Simulation summary

orthorhombic La2YAgS5 (lanthanum yttrium silver sulfide) in Cmc2_1 by DFT (r2SCAN) (remark: without LO-TO splitting) → highest phonon wavenumber at q = 0 (without LO–TO splitting) 322 1/cm
tetragonal K2PtH4 (potassium platinum hydride) in P4_2/mnm by DFT (r2SCAN) (remark: without LO-TO splitting) → highest phonon wavenumber at q = 0 (without LO–TO splitting) 2082 1/cm
monoclinic CuMgO2 (copper magnesium oxide) in P2_1/m by DFT (r2SCAN) (remark: without LO-TO splitting) → highest phonon wavenumber at q = 0 (without LO–TO splitting) 616 1/cm
orthorhombic TlCoPaS3 (thallium cobalt protactinium sulfide) in Cmcm by DFT (r2SCAN) (remark: without LO-TO splitting) → highest phonon wavenumber at q = 0 (without LO–TO splitting) 306 1/cm
CaCu5-type YFe5 by DFT (r2SCAN) (remark: without LO-TO splitting) → highest phonon wavenumber at q = 0 (without LO–TO splitting) 309 1/cm
Li2O in P42/mnm by DFT (r2SCAN) (remark: without LO-TO splitting) → highest phonon wavenumber at q = 0 (without LO–TO splitting) 713 1/cm; vs experiment: Li2O (antifluorite, Fm-3m): highest zone-centre phonon = 520 cm⁻¹ (powder, Raman spectroscopy)
orthorhombic SrMnO(BO3) in Pnma by r2SCAN+U (remark: without LO-TO splitting) → highest phonon wavenumber at q = 0 (without LO–TO splitting) 1306 1/cm
monoclinic CsNa2Cl3·2H2O in C2/c by DFT (r2SCAN) (remark: without LO-TO splitting) → highest phonon wavenumber at q = 0 (without LO–TO splitting) 3572 1/cm
SrZn2Sn2 in P21/m by DFT (r2SCAN) (remark: has imaginary modes; without LO-TO splitting) → highest phonon wavenumber at q = 0 (without LO–TO splitting) 201 1/cm
triclinic Ca5FeSi6O18 in P-1 by r2SCAN+U (remark: without LO-TO splitting) → highest phonon wavenumber at q = 0 (without LO–TO splitting) 1088 1/cm
orthorhombic strontium zirconium trioxide in Pnma by DFT (r2SCAN) (remark: without LO-TO splitting) → highest phonon wavenumber at q = 0 (without LO–TO splitting) 787 1/cm
orthorhombic TmAsS in Pnma by DFT (r2SCAN) (remark: without LO-TO splitting) → highest phonon wavenumber at q = 0 (without LO–TO splitting) 275 1/cm
orthorhombic Sr3AlP3 (strontium aluminum phosphide) in Pnma by r2SCAN+rVV10 (remark: without LO-TO splitting) → highest phonon wavenumber at q = 0 (without LO–TO splitting) 395 1/cm
trigonal Cs2NbF6 (cesium niobium fluoride) in P-3m1 by DFT (r2SCAN) (remark: without LO-TO splitting) → highest phonon wavenumber at q = 0 (without LO–TO splitting) 580 1/cm
rhombohedral CaLa2ZrO6 (calcium lanthanum zirconium oxide) in R3 by DFT (r2SCAN) (remark: without LO-TO splitting) → highest phonon wavenumber at q = 0 (without LO–TO splitting) 651 1/cm
M'-terbium orthotantalate by DFT (r2SCAN) (remark: without LO-TO splitting) → highest phonon wavenumber at q = 0 (without LO–TO splitting) 815 1/cm
rhombohedral silver bismuth sulphide in R-3m by DFT (r2SCAN) (remark: without LO-TO splitting) → highest phonon wavenumber at q = 0 (without LO–TO splitting) 253 1/cm
Ba2N2I in C2/c by r2SCAN+rVV10 (remark: without LO-TO splitting) → highest phonon wavenumber at q = 0 (without LO–TO splitting) 1265 1/cm
hexagonal MgAuGa intermetallic in P-62m by DFT (r2SCAN) (remark: without LO-TO splitting) → highest phonon wavenumber at q = 0 (without LO–TO splitting) 244 1/cm
monoclinic CaPd2F8 (calcium palladium fluoride) in C2/m by DFT (r2SCAN) (remark: has imaginary modes; without LO-TO splitting) → highest phonon wavenumber at q = 0 (without LO–TO splitting) 606 1/cm
monoclinic silver hexafluorogermanate in P2_1/c by DFT (r2SCAN) (remark: without LO-TO splitting) → highest phonon wavenumber at q = 0 (without LO–TO splitting) 609 1/cm
Ge3Te2Se in P-3m1 by r2SCAN+rVV10 (remark: has imaginary modes; without LO-TO splitting) → highest phonon wavenumber at q = 0 (without LO–TO splitting) 175 1/cm
trigonal WMo3Te2Se2S4 in P3m1 by r2SCAN+rVV10 (remark: without LO-TO splitting) → highest phonon wavenumber at q = 0 (without LO–TO splitting) 450 1/cm
InGaCr2O6 in R3 by r2SCAN+U (remark: without LO-TO splitting) → highest phonon wavenumber at q = 0 (without LO–TO splitting) 665 1/cm